First-principles data

ScSiZr (P31m), Ge<sub>Si</sub> (next to 6 Sc and 3 Zr), 1/18 substitution by DFT-HSE06 => density of states within about 0.4 eV of the Fermi level 0.757 states/eV per atom
Y3Ga2SnGe (Cm) by HSEsol => density of states within about 0.4 eV of the Fermi level 0.438 states/eV per atom, highest zone-centre vibration of the computed cell 259.8 cm⁻¹
Y3Pd2 (P4/mbm) by DFT-r2SCAN => density of states within about 0.4 eV of the Fermi level 0.955 states/eV per atom
GeYZr (I4/mmm) by DFT-HSE06 => density of states within about 0.4 eV of the Fermi level 0.852 states/eV per atom
Se<sub>4</sub>Ti<sub>5</sub> (I4/m), Si<sub>Ti</sub> (12-fold site), 1/15 substitution by r²SCAN+D3(BJ) => density of states within about 0.4 eV of the Fermi level 0.645 states/eV per atom
Fe<sub>4</sub>Nb<sub>5</sub>Si<sub>4</sub> (I4/m), Nb<sub>Si</sub><sup>×</sup>, cell size N<sub>atoms</sub> = 26 by DFT (LDA) => density of states within about 0.4 eV of the Fermi level 0.784 states/eV per atom
BiOS<sub>2</sub>Te (P4/nmm), V<sub>Bi</sub><sup>×</sup>, cell size N<sub>atoms</sub> = 40 by DFT-r2SCAN => density of states within about 0.4 eV of the Fermi level 0.238 states/eV per atom
Bi<sub>5</sub>Cu<sub>2</sub>O<sub>12</sub> (C2/m) by DFT-HSE06 => density of states within about 0.4 eV of the Fermi level 0.121 states/eV per atom, spin polarisation near the Fermi level -82.41 %, largest spin moment on one atom 1.072 μB
Al<sub>5</sub>Ir (I4/mcm), Kr<sub>i</sub><sup>×</sup>, cell size N<sub>atoms</sub> = 24 by HSEsol => density of states within about 0.4 eV of the Fermi level 0.202 states/eV per atom
Nb<sub>2</sub>NiS<sub>6</sub> (C2/m) by rVV10 => density of states within about 0.4 eV of the Fermi level 0.205 states/eV per atom
HfCoNi4 (F-43m), neutral Ni vacancy, 24-atom cell by DFT-PBEsol => density of states within about 0.4 eV of the Fermi level 1.307 states/eV per atom, spin polarisation near the Fermi level -50.60 %, net spin moment of the cell 9.094 μB, largest spin moment on one atom 1.556 μB
HfP<sub>2</sub>Sb<sub>2</sub>Zr<sub>3</sub> (P3m1), Hf<sub>Sb</sub><sup>×</sup> (next to 3 Hf and 3 Zr), cell size N<sub>atoms</sub> = 32 by r²SCAN+SOC => density of states within about 0.4 eV of the Fermi level 0.460 states/eV per atom
AuFeO<sub>6</sub>Sr<sub>2</sub> (R-3), Ca<sub>Sr</sub>, 1/6 substitution by DFT-PBEsol (remark: not the ground state; doubtful: the moment doesn't fit the electron count, so bands are partly filled on this k-mesh) => density of states within about 0.4 eV of the Fermi level 0.270 states/eV per atom, spin polarisation near the Fermi level -10.75 %, net spin moment of the cell 10.69 μB, largest spin moment on one atom 2.696 μB
Zr2SeS (Imma) by DFT-r2SCAN => density of states within about 0.4 eV of the Fermi level 0.586 states/eV per atom
Mg<sub>4</sub>Pd<sub>3</sub> (R-3), V<sub>Mg</sub><sup>×</sup> (next to 7 Mg and 7 Pd), cell size N<sub>atoms</sub> = 28 by SOGGA (remark: doubtful: a label or description may not fit the structure that was computed) => density of states within about 0.4 eV of the Fermi level 0.398 states/eV per atom
Nb3WMo4 (P4/mmm), neutral Mo vacancy (14-fold site), 32-atom cell by DFT (LDA) => density of states within about 0.4 eV of the Fermi level 0.710 states/eV per atom
IrMnNiV (Pmmm), Ti<sub>V</sub>, 1/8 substitution by DFT-PBEsol (remark: doubtful) => density of states within about 0.4 eV of the Fermi level 0.813 states/eV per atom, spin polarisation near the Fermi level -3.93 %, net spin moment of the cell 11 μB, largest spin moment on one atom 1.920 μB
Nb2Pd (P4/nmm), V substituting for Nb (next to 13 Nb and 1 Pd), 1 in 16 by HISS => density of states within about 0.4 eV of the Fermi level 0.609 states/eV per atom
C<sub>4</sub>Si<sub>2</sub>Ti<sub>5</sub>W (P3m1) by r²SCAN+SOC => density of states within about 0.4 eV of the Fermi level 0.295 states/eV per atom
IrCoPbO6 (P312) by vdW-DF2 (remark: doubtful: the cells may be in different spin or electronic states, so their differences needn't come from the stated change) => density of states within about 0.4 eV of the Fermi level 0.648 states/eV per atom
CuHfPd (P4/nmm), Ni<sub>Pd</sub>, 1/8 substitution by DFT-r2SCAN => density of states within about 0.4 eV of the Fermi level 0.315 states/eV per atom
Cu<sub>3</sub>O<sub>4</sub>Y (Pm-3n), P<sub>O</sub>, 1/16 substitution by AM05 => density of states within about 0.4 eV of the Fermi level 0.394 states/eV per atom
CoGeMn (P6<sub>3</sub>/mmc) by DFT-r2SCAN => density of states within about 0.4 eV of the Fermi level 0.536 states/eV per atom, spin polarisation near the Fermi level -13.27 %, largest spin moment on one atom 3.413 μB; vs measured: ordered moment = 2.4 μB (hexagonal Ni2In-type, for Mn, NMR)
C<sub>5</sub>Cr<sub>8</sub>P<sub>3</sub> (C2) by DFT-r2SCAN => density of states within about 0.4 eV of the Fermi level 0.535 states/eV per atom